DFT results

r²SCAN run on RbUF4 (space group Pnma, #62) (remark: the magnetic order is undecided) finished: maximum on-site magnetic moment = 2.48 μ_B, magnetisation μ0M = 0.00 T, energy of the lowest non-ferromagnetic order relative to the ferromagnetic state = -1 meV per magnetic atom
HSE06 run on Cs4Pb9 (space group I4mm) finished: computed energy gap = 1.09 eV
r²SCAN run on Ca4Mg3In (space group Im-3m, #229) finished: cell volume per atom = 30.1 Å3/atom
r²SCAN run on TlZrS2 (space group P63/mmc, #194) finished: cell volume per atom = 24.2 Å3/atom
r²SCAN run on La2Ta17 (space group I4/mmm, #139) finished: formation energy per atom = 0.08 eV atom⁻¹
PBE run on tetragonal lanthanum oxyfluoride finished: mass density = 5.88 g cm⁻³, energy relative to competing phases = 85 meV/atom, atomization energy per atom = 6.60 eV atom⁻¹; vs observed: LaOF (phase not stated): density = 6.02 g/cm³
HSEsol run on Cs3Sb7 (space group R3, #146) finished: formation energy per atom = -0.26 eV atom⁻¹
PBE linear response, Monte Carlo run on LuVGe (space group I4/mmm, #139), transition: Néel finished: antiferromagnetic ordering temperature T_N from linear-response exchange parameters = 324 K
PBE run on Tl2SbF5 (space group Cmcm, #63) finished: mass density = 6.00 g cm⁻³, atomization energy per atom = 3.65 eV atom⁻¹
r²SCAN run on KRuIrSb2 (space group P4/nmm) finished: formation energy per atom = -0.29 eV atom⁻¹
PBE run on Cs2Tl(BF4)3 (space group P-4m2, #115) finished: cell volume per atom = 18.4 Å3/atom
PBEsol run on (S4)(PF6)2 (space group C2/m), compare: mixture finished: volume V from the PBE functional revised for solids (PBEsol) = 18.03 Å3/atom, E_form at the PBEsol level = -2.016 eV atom⁻¹
r²SCAN run on CuNi2O2(BO3) (space group P2/m) finished: magnetic moment = 0.21 Bohr magnetons per atom
r²SCAN+U run on Cs2BiCrF6 (space group I4/mmm, #139) finished: magnetic moment = 0.00 Bohr magnetons per atom
r²SCAN run on YVO3 (space group Pnma, #62) finished: magnetic moment = 0.00 Bohr magnetons per atom
r²SCAN run on YSc2UO6 (space group Pmc21, #26) finished: formation energy per atom = -3.68 eV atom⁻¹
r²SCAN run on LiBeBO3 (space group P-1, #2) finished: mass density = 2.46 g cm⁻³, energy relative to competing phases = 10 meV/atom, atomization energy per atom = 6.04 eV atom⁻¹
PBEsol, quasi-harmonic to first order run on CsTlO2 (space group R-3m) finished: average linear thermal expansion coefficient at 300 K (PBEsol) = 18.2 ppm/°C, average Grüneisen parameter at 300 K (PBEsol) = 1.99, a-axis thermal expansion coefficient at 300 K (PBEsol) = 17.1 ppm/°C, axial thermal expansivity in the b direction at 300 K from DFT-PBEsol = 17.1 ppm/°C, αc (300 K, PBEsol) = 20.5 ppm/°C
r²SCAN run on EuCu (space group Pnma) finished: computed energy gap = 0.00 eV
r²SCAN run on CsCu2CrSe4 (space group Ama2, #40) finished: maximum on-site magnetic moment = 1.69 μ_B, magnetisation μ0M = 0.05 T, absolute value of the spin polarization at EF = 97 %, energy of the lowest non-ferromagnetic order relative to the ferromagnetic state = 5 meV per magnetic atom
r²SCAN run on Co3Pt4Ga (space group P4/mmm, #123) finished: cell volume per atom = 13.7 Å3/atom
r²SCAN+U run on CoO (cobalt(II) oxide) (space group P42/mmc, #131) finished: cell volume per atom = 11.7 Å3/atom; vs observed: CoO (Fm-3m): volume = 9.68 Å³/atom (diffraction)
PBE run on La2Lu4O9 (space group C2/m, #12) finished: formation energy per atom = -3.38 eV atom⁻¹
HSE06 run on Ra2MgUO6 (space group Fm-3m) finished: formation energy per atom = -3.09 eV atom⁻¹
r²SCAN run on MnNiRhSn (space group F-43m, #216) finished: mass density = 9.50 g cm⁻³, energy relative to competing phases = 51 meV/atom, atomization energy per atom = 4.52 eV atom⁻¹, DOS at EF = 0.83 per eV per atom
PBE run on MgP2O6 (magnesium metaphosphate) (space group I4122, #98) finished: magnetic moment = 0.00 Bohr magnetons per atom
r²SCAN run on Rb2Hg3F9 (space group Cmmm) finished: B0 = 64 GPa
r²SCAN run on LiGa(PO4)F (space group P-1) finished: cell volume per atom = 10.4 Å3/atom
PBE run on Cs3GaF6 (space group Fm-3m, #225) finished: magnetic moment = 0.00 Bohr magnetons per atom
r²SCAN+U+rVV10 run on CoHfCl6 (space group P-31c, #163) finished: cell volume per atom = 24.4 Å3/atom
r²SCAN run on BeAl2S4 (space group Fd-3m, #227) finished: magnetic moment = 0.00 Bohr magnetons per atom
HSE06 run on CdSbAsO6 (space group P312, #149) finished: computed energy gap = 3.69 eV